Simulation summary

AgAuIn2Te4 [I-42m] was studied in MS2 (remark: doubtful: it includes the strain energy of another functional's geometry), where its formation energy equals -0.21 eV atom⁻¹.

Within GGA-PBEsol, Cd3Mg5S4Se4 [P3m1] is found to have a formation energy of -1.04 eV atom⁻¹.

Sc3In3WO12 [R3, #146] was studied in r2SCAN meta-GGA, where its formation energy equals -2.76 eV atom⁻¹.

Within r2SCAN meta-GGA, LuSc2InN4 [P2/m, #10] is found to have a formation energy of -1.59 eV atom⁻¹.

Within revTPSS, Ti3NbMn4 [Pmmm, #47] (remark: doubtful: it includes the strain energy of another functional's geometry) is found to have a formation energy of -0.24 eV atom⁻¹.

PbNa2GeO4 [I222] was studied in HSE06 hybrid DFT, where its formation energy equals -1.58 eV atom⁻¹.

Within MACE-MPA-0 (machine-learned potential), Sc4RuAu2Ga [R-3m, #166] is found to have a formation energy of -0.68 eV atom⁻¹.

V2Si [I4/mmm, #139] was studied in HSE06 hybrid DFT (remark: doubtful: it includes the strain energy of another functional's geometry), where its formation energy equals -0.55 eV atom⁻¹.

Within HSE06 hybrid DFT, CrB-type LaGa [Cmcm, #63] is found to have a formation energy of -0.70 eV atom⁻¹.

Pb2CdSn2S5 [R3m, #160] was studied in r2SCAN meta-GGA, where its formation energy equals -0.56 eV atom⁻¹.

Within r2SCAN meta-GGA, Co6Ga5Al [Cmmm, #65] is found to have a formation energy of -0.24 eV atom⁻¹.

LaTa2Sn2 [I4/mmm] was studied in r2SCAN meta-GGA, where its formation energy equals -0.29 eV atom⁻¹.

TaNbTe8 [P422] was studied in GGA-PBEsol, where its formation energy equals -0.31 eV atom⁻¹.

Within HSE06+D3(BJ), WSe2 [P21/m] (remark: doubtful: it includes the strain energy of another functional's geometry) is found to have a formation energy of -0.47 eV atom⁻¹. Measurements on WSe2 (P63/mmc) find a formation enthalpy of -185.3 kJ/mol (298 K).

Within DFT-LDA, NbSi2 [P6/mmm, #191] is found to have a formation energy of -0.13 eV atom⁻¹. Experiment gives NbSi2 (P6222) a formation enthalpy of -32.1 kcal/mol (298 K).

Within r²SCAN+D3(BJ), C18H4F4N4Te4 [P-1, #2] is found to have a formation energy of -0.02 eV atom⁻¹.

Within r2SCAN meta-GGA, Fe2Pt5Zn [I4/mmm, #139] (spins ferromagnetic) is found to have a formation energy of -0.37 eV atom⁻¹.

Ag8Ga [I4/mmm, #139] was studied in r²SCAN+rVV10, where its formation energy equals 0.00 eV atom⁻¹.

Al4BP5 [I-4m2, #119] was studied in MACE-MPA-0 (machine-learned potential), where its formation energy equals -0.44 eV atom⁻¹.

Within r²SCAN+SOC, Ti5Ta [P-62m, #189] is found to have a formation energy of 0.06 eV atom⁻¹.

Within BEEF-vdW, HfVS3Se [Pm, #6] (remark: doubtful: it includes the strain energy of another functional's geometry) is found to have a formation energy of -1.13 eV atom⁻¹.

Within GGA-PBEsol, In3AlGa2P3Sb3 [P31c, #159] is found to have a formation energy of -0.16 eV atom⁻¹.

RuCuZn2 [Fm-3m, #225] was studied in GGA-PBEsol, where its formation energy equals -0.01 eV atom⁻¹.

MnCoAl2 [P4/mmm, #123] was studied in rVV10, where its formation energy equals -0.40 eV atom⁻¹.

Within r2SCAN meta-GGA, NiTiO3 [R-3, #148] is found to have a formation energy of -2.50 eV atom⁻¹. In experiments on NiTiO3 (trigonal), the formation enthalpy is -1202.1 kJ/mol (298 K).

Within SCAN, VSiP [P4/nmm] is found to have a formation energy of -0.51 eV atom⁻¹.

PtRu2NiGe4 [Pm, #6] was studied in PET-OMat-S (machine-learned potential), where its formation energy equals -0.29 eV atom⁻¹.

Within r²SCAN+rVV10, FeCo4Pt [P6/mmm] is found to have a formation energy of -0.07 eV atom⁻¹.

Within WC, MgZn3Se4 [C2/m] (remark: doubtful: it includes the strain energy of another functional's geometry) is found to have a formation energy of -0.65 eV atom⁻¹.

Na2MgH4 [I4/mmm, #139] was studied in r2SCAN meta-GGA, where its formation energy equals -0.28 eV atom⁻¹.

Within r2SCAN meta-GGA, Ba3Nb2HfO9 [P-3m1, #164] is found to have a formation energy of -3.34 eV atom⁻¹.

Within GGA-PBEsol, LuAgP2 [P4/nmm, #129] is found to have a formation energy of -0.73 eV atom⁻¹.